Computed values

Within PBEsol, Cs2Sb2Al2O7 (P-3m1, #164) is found to have an electron band mass of 0.74 m_0.
Within LDA, Rb6TeSe2 (Immm, #71) is found to have a vt (polycrystal) of 1.373 km s⁻¹ and an elastic Debye temperature θD of 132.1 K.
Within PBE0, CsAu (Pm-3m) is found to have a theoretical VBM–CBM gap of 1.76 eV. Measurements on CsAu (Pm-3m) find a band gap of 2.5 eV.
Within PBEsol on HSE06 bands + SOC, argutite (GeO2) is found to have a one-third of the trace of the electron mobility tensor at 300 K of 400.3 cm2/V·s, a basal-plane electron mobility at 300 K of 351.1 cm2/V·s, an electron mobility along the c axis at 300 K of 498.7 cm2/V·s, an average electron mobility in the strained plane at 300 K of 424.9 cm2/V·s and a μn (300 K, normal to strain plane) of 351.1 cm2/V·s.
Within PBEsol, Sr2PBr (R-3m) is found to have a static dielectric constant κ of 12.5.
Within PET-MAD-S 1.6 (machine-learned potential), AgCuSn (R3m, #160) is found to have an enthalpy of formation of 0.23 eV per atom.
VRuSi (F-43m, #216) was studied in PET-OMAD-S (machine-learned potential), where its volume per atom equals 15.0 A^3/atom.
Al2BSb3 (I-4m2, #119) was studied in r2SCAN, where its volume per atom equals 25.6 A^3/atom.
Within HSE06, HfSiC2 (P3m1) (on the lattice of TiSiC2) is found to have a theoretical smallest direct gap of 1.994 eV.
Pt (Fm-3m, #225) was studied in PBEsol, where its ω_max(Γ) of the simulation cell equals 196.1 1/cm.
InGaN2 (R3m) (+0.5% uniaxial strain along [0001]) was studied in HSE06, where its theoretical VBM–CBM gap equals 1.27 eV. Experimentally, In0.5Ga0.5N (alloy, wurtzite, P63mc) has a band gap of 1.75 eV (film, 295 K, optical absorption).
fluorite-type CoSi2 (Fm-3m, #225) (uniaxial strain ∥ [001]: -1%) was studied in PET-OMat-S (machine-learned potential), where its volume per atom equals 12.8 A^3/atom. When unstrained CoSi2 (Fm-3m) is measured, the volume is 12.87 Å³/atom (diffraction).
PbTiO3 (P4mm) (at 12 GPa) was studied in PBEsol, where its bulk modulus B equals 212 GPa. As measured, PbTiO3 (tetragonal perovskite, P4mm) at ambient pressure has a bulk modulus of 88 GPa (single crystal, Brillouin light scattering).
LiPN2 (I-42d) (+2% uniaxial strain along [100]) was studied in PBEsol, where its bulk modulus B equals 132 GPa.
Within PBEsol, LiCu2P2 (I4/mmm, #139) is found to have a ρλ along the c-axis of 16.29 10⁻¹⁶ Ω m².
Within GFN1-xTB (tight binding), Ga2PAs (R-3m) is found to have a shear modulus (VRH average) of 30.58 GPa, an E_VRH of 80.64 GPa, an elastic modulus C11 of 114.2 GPa, an elastic modulus C12 of 53.02 GPa, an elastic modulus C13 of 56.69 GPa and an elastic modulus C33 of 106.3 GPa.